[DFT-PBEsol] YAlCO (R-3m), -1.6% uniaxial strain along [11-20]: calculated smallest valence-to-conduction band gap at the same k-point = 1.024 eV
[DFT-r2SCAN] copper indium telluride (CuInTe2) (Pmn21, No. 31), +1.5% (001) biaxial strain: V/N = 30.8 Å³/atom [expt.: unstrained CuInTe2 (I-42d): volume = 29.33 Å³/atom (diffraction)]